At the r2SCAN+rVV10 level, Zr6PdAl (Pm-3, #200) shows a net spin moment of 0.00 μB/atom.
According to r2SCAN+rVV10, AcAgSb2 (Imm2, #44) has a calculated E_gap of 0.00 eV.
At the r2SCAN level, LiPtCu2 (P4/mmm, #123) shows a minimum over directions of the r2SCAN phonon-limited resistivity ρ at 300 K of 4.24 μΩ cm, a maximum-to-minimum directional resistivity ratio from the r²SCAN functional of 1.03, a r2SCAN electron-phonon resistivity at 77 K in the Ziman approximation of 0.73 μΩ cm, a r2SCAN phonon-limited TCR at 300 K of 0.365 % per K, a Drude momentum relaxation time at T = 300 K calculated with r²SCAN of 22.4 fs and a Drude plasma frequency calculated with r2SCAN of 7.11 eV.
According to r2SCAN+rVV10, Na2GeSeCl2 (Pmn21) has a m*_DOS,e of 1.24 mₑ, a m*_e along the lightest axis of 0.14 mₑ, a vertical energy gap from the conduction band edge to the next band up of 0.68 eV, a m*_DOS,h of 0.69 mₑ, a m_h* along the lightest direction of 0.12 mₑ and a splitting between the top two valence bands at the VBM of 1.21 eV.
According to r2SCAN, AgCrGeS4 (P2/m, #10) has an E_form of -0.54 eV per atom.
According to r2SCAN+rVV10, Li11Si6As5Te22 (P1, #1) has a crystal density of 4.82 g/cc, a formation energy with respect to competing phases of 36 meV per atom and a cohesive energy of 3.11 eV per atom.
According to the Bethe-Salpeter equation (on r2SCAN's bands), Tl2TeCl6 (Fm-3m, #225) has a Bethe-Salpeter binding energy E_b of the first singlet exciton of 0.426 eV, a first bright exciton energy above S_1 of 0.000 meV, a total oscillator strength f_tot of the first bright exciton of 1.66 per nm³ and a ΔE_ST of 901.6 meV.
At the r2SCAN+rVV10 level, Ra2SrBr6 (P-62m) shows an E_form of -2.49 eV per atom.
At the HSE06, of the electrons alone, at long wavelengths level, double perovskite Cs2AgInF6 shows an optical birefringence of 0.000 and a refractive index (RI) of 1.530.
At the r2SCAN+rVV10 level, InAl3As4 (I-42m, #121) shows a cell volume per atom of 23.9 Å³ per atom.
According to r2SCAN, Sr3Pd3CdAs4 (Pmmm) has a crystal density of 6.71 g/cc, a formation energy with respect to competing phases of 47 meV per atom, a cohesive energy of 3.67 eV per atom and an electronic density of states at the Fermi level N(E_F) of 0.38 per eV per atom.
According to r2SCAN+rVV10, InPS4 (Pc, #7) has a net spin moment of 0.00 μB/atom.
At the r2SCAN+rVV10 level, spinel magnesium scandium selenide shows a cell volume per atom of 24.7 Å³ per atom.
At the r2SCAN level, Cs2HF (Fm-3m, #225) shows a cell volume per atom of 25.4 Å³ per atom.
At the r2SCAN level, TaTe4 (P4/mcc) shows a degree of current spin polarization (negative when minority-spin dominated) of 0.0 %, a minimum plasma frequency over all directions of 1.98 eV, a largest principal value of the plasma frequency tensor of 2.99 eV, a resistivity scaling figure of merit ρ_0 × λ of 42.0 10⁻¹⁶ Ω m², a ρ_0λ along the optimal transport axis of 23.1 10⁻¹⁶ Ω m² and a ρλ along the worst axis of 71.0 10⁻¹⁶ Ω m².
According to r2SCAN with independent particles and HSE06's gap, where absorption reaches 1 per μm, Cs3P7 (P41, #76) (remark: by direct transitions alone, 0.06 eV above the indirect gap) has a photon energy at α = 1 × 10⁴ cm⁻¹ of 3.16 eV.
According to r2SCAN, Li2(BH4)Br (Pna21, #33) has a net spin moment of 0.00 μB/atom.
At the an independent-particle absorption spectrum (r2SCAN, shifted to HSE06's gap) level, Mg2CdMoO6 (R3) (gap: HSE06, wavelength: 589, thickness: 500) shows a calculated absorption onset relative to the band gap of 0.11 eV, a polarization-dependent absorption edge shift of 0.00 eV, an α at λ = 589 nm of 0.00 per μm, a theoretical maximum solar cell efficiency for a film 500 nm thick of 0.9 %, an index of refraction at 589 nm of 2.37 and a Δn at 589 nm of 0.040.
According to r2SCAN+rVV10, KLi2LaCl6 (P312, #149) has an E_form of -2.40 eV per atom.
According to r2SCAN, K2LaAu2Se2 (R-3m, #166) has a largest principal value of the plasma frequency tensor of 3.25 eV and a v_F of 11.28 10⁵ m/s.
At the HSE06 level, CsH2PO4 (P21) shows a calculated smallest direct gap of 7.16 eV.
At the r2SCAN level, NaCl-type cesium bromide (nonmagnetic calculation) shows a calculated E_gap of 4.90 eV. In the lab, CsBr (Pm-3m) shows a band gap of 7.3 eV.
According to r2SCAN with spin-orbit coupling, Pt4SeS3 (P-4m2, #115) has a uniaxial spin fraction at the CB edge (r2SCAN) of 50 %, a r2SCAN spin splitting at the conduction band minimum of 4 meV, a r2SCAN spin splitting at the valence band maximum of 0.000 meV, a r2SCAN k-linear spin-splitting coefficient at the CBM of 0.10 eV Å and a linear-in-k spin-splitting parameter of the valence band edge from r²SCAN of 0.01 eV Å.
According to PBEsol, Ti2TaMo4 (R-3m, #166) has a net spin moment of 0.00 μB/atom.
According to r2SCAN, MgZr3P4 (Pm-3m) has an electrical resistivity at 300 K of 30.0 μΩ cm.
At the r2SCAN+D4 level, HgTiO3 (R3c) shows a cell volume per atom of 11.4 Å³ per atom.
According to r2SCAN, BaCrSe2 (Cmcm, #63) has a net spin moment of 0.00 μB/atom.
At the r2SCAN+rVV10 level, KCuTe2 (P4/nmm, #129) shows a crystal density of 5.18 g/cc, a cohesive energy of 3.08 eV per atom and an electronic density of states at the Fermi level N(E_F) of 0.43 per eV per atom.
At the PBEsol level, SrPtAs (P63/mmc, #194) shows a line resistivity at 8 nm linewidth and 300 K (square cross-section) of 43.3 μΩ cm.
According to a calculation of effective masses (r2SCAN on HSE06+D3's structure, without spin-orbit coupling), thallium indium disulfide (TlInS2) (I4/mcm, #140) has a m_h* along the lightest direction of 0.39 mₑ, a maximum eigenvalue of the hole effective-mass tensor of 1.65 mₑ, a splitting between the top two valence bands at the VBM of 1.33 eV, a closest approach in energy of the next band to the lowest conduction band in the vicinity of the CBM of 1.69 eV, a closest approach in energy of the top valence band to the next lower band around the VBM of 1.24 eV and an average effective mass of the heavier carrier (r2SCAN) of 0.53 mₑ.
According to HSE06, beryllium polonide (BePo) (P63mc, #186) has a net spin moment of 0.00 μB/atom.
At the phonons alone in r2SCAN, at 300 K level, Rb2Pd2TlBi (Pm, #6) shows a mean free path of conduction electrons at 300 K with the r2SCAN meta-GGA of 7.9 nm.